compound & space group & system & expt. & functional & remark & result \\
\hline
BiNbO4 (bismuth niobate) & Cmmm, #65 & - & - & LAK & - & hole effective mass mh* harmonically averaged over directions 0.381 mₑ \\
Pb5C3Ge2 & P3m1, #156 & at 0.5 gigapascals & - & PBEsol & - & density of electronic states g(E) within roughly 0.2 eV on either side of the Fermi level 0.274 states/eV per atom \\
Ag3Pd3Sn2 & P-6m2, #187 & - & - & r2SCAN+rVV10 & doubtful: it includes the strain energy of another functional's geometry & ΔEf -0.2 eV atom⁻¹ \\
cubic rubidium selenide & - & at 1 gigapascals & Rb2Se (Fm-3m) at ambient pressure: volume 42.97 Å³/atom (diffraction) & r2SCAN & - & mean atomic volume 41 Å^3/atom \\
CaSnO3 (calcium stannate) & Pm-3m, #221 & using the PbSnO3 cell parameters & - & PBEsol & - & average nearest-neighbor distance 2.206 Å; mean bond length between the Ca site and its 12 nearest neighbours 2.882 Å \\
Mg4SnGeSi2O12 & P1, #1 & - & - & PBEsol & - & average electron effective mass 0.47 mₑ \\
RbCdBr3 (rubidium cadmium bromide) & P6_3/mmc, #194 & - & - & PBE0 & - & computed smallest direct gap 4.489 eV \\
Hf3Nb4C3N4 & Cm, #8 & - & - & r2SCAN & - & cell length a 10.57 Å; lattice parameter b 3.192 Å; unit-cell parameter c 9.499 Å; ρ 10.40 g/cc; average nearest-neighbor distance 2.209 Å; conventional unit cell angle β 95.54 deg \\
HLuO2 & Pa-3, #205 & - & - & PET-OMat-S+D3(BJ) (machine-learned potential) & - & vL (polycrystal) 5.354 km/s; transverse acoustic velocity vT in polycrystalline form 2.739 km/s; Debye temperature from elastic constants 425.3 K \\
HfTiGe2 & Cmmm & on the lattice of HfTiSi2 & - & PBEsol & - & density of electronic states g(E) within roughly 0.2 eV on either side of the Fermi level 0.437 states/eV per atom; Fermi velocity averaged over the Fermi surface 4.097 10⁵ m/s \\
PtSTe & P3m1, #156 & at 1.5 gigapascals & - & LDA & - & computed band gap 0.0 eV \\
CSi3O8 & C2/m, #12 & - & - & r2SCAN+D3(BJ) & - & computed smallest direct gap 3.674 eV \\
YBiIn2O6 & P-3m1 & - & - & SevenNet-l3i5 (machine-learned potential) & - & lowest ω_opt(Γ) (< 0 if imaginary) 42.00 cm⁻¹ \\
ZrSi2O6 & C222, #21 & - & - & LAK & - & average electron effective mass 0.57 mₑ \\
cubic SrVO3 & Pm-3m, #221 & - & volume 11.32 Å³/atom (diffraction) & PBEsol & - & mean atomic volume 11 Å^3/atom \\
FeCoNi6 & R-3m, #166 & - & - & PBEsol & - & ΔEf 0.1 eV atom⁻¹ \\
GeSiO4 & I-4, #82 & -1.2% biaxial strain parallel to (110) & - & r2SCAN & - & mean atomic volume 15 Å^3/atom \\
β-GaS & P63/mmc & - & - & PBE+D3(BJ) & - & lowest ω_opt(Γ) (< 0 if imaginary) 20.57 cm⁻¹ \\
Co2Cu & I4/mmm, #139 & - & - & EAM (force field) & - & elastic stiffness c11 161.5 GPa; elastic stiffness c12 71.25 GPa; elastic stiffness c13 123.7 GPa; elastic stiffness c33 192.3 GPa; elastic stiffness c44 -38.22 GPa \\
SnSi3Ge4 & Cm & Cm order with 46% unlike pairs & - & PW91 & doubtful: it includes the strain energy of another functional's geometry & ΔE relative to the Cm ordered structure (42% unlike pairs) -6.756 meV per atom \\
C5Si7 & P3m1, #156 & - & - & TPSS & - & density of electronic states g(E) within roughly 0.4 eV on either side of the Fermi level 0.184 states/eV per atom \\
fluorite-type SnO2 & Fm-3m & - & SnO2 (P42/mnm): volume 11.91 Å³/atom (diffraction) & PBEsol & - & mean atomic volume 11 Å^3/atom \\
cubic double perovskite strontium chromium rhenium oxide & - & -3.6% (111) biaxial strain, out-of-plane dimension fixed & Sr2CrReO6 (Fm-3m): saturation moment per atom 0.129 μB (film, magnetometry) & PBEsol & doubtful & magnetic moment 0.1 μ_B/atom \\
Zn2InAl3O8 & Cm, #8 & -1.5% biaxial strain parallel to (100) & - & PBE & doubtful & hole effective mass mh* harmonically averaged over directions 1.984 mₑ \\
MgHgSe2 & R3m, #160 & - & - & LDA & - & ρ 5.976 g/cc; average nearest-neighbor distance 2.568 Å; cell length a 4.244 Å; unit-cell parameter c 20.46 Å; mean bond length between the Hg site and its 4 nearest neighbours 2.621 Å \\
SnZnS2 & R-3m, #166 & uniaxially strained by +1% along [0001] & - & LDA & - & mean atomic volume 23 Å^3/atom \\
KO4I & I4_1/a, #88 & - & formation enthalpy -467.23 kJ/mol (298 K) & LDA & - & ΔEf -0.8 eV atom⁻¹ \\
MnCoPt4Al2 & R-3m, #166 & at 5 gigapascals & - & PBEsol & - & volume change -2.264 % \\
LaZn2SnAs & P4/nmm & - & - & PET-OMat-S (machine-learned potential) & - & elastic stiffness c44 9.96 GPa; Voigt-Reuss-Hill Poisson ratio ν_VRH 0.442 \\
PdPtNi2O4 & C2/m, #12 & -1.2% biaxial strain parallel to (100) & - & LDA & - & mean atomic volume 10 Å^3/atom \\
M'-dysprosium tantalate & - & +2% biaxial strain parallel to (010) & - & revTPSS & - & maximum spin magnetic moment on a single atom 4.681 μB \\
MnCoPt3Ni3 & P-4m2, #115 & - & - & PW91 & - & density of electronic states g(E) within roughly 0.2 eV on either side of the Fermi level 1.078 states/eV per atom; spin polarization near EF -55.89 %; maximum spin magnetic moment on a single atom 3.540 μB \\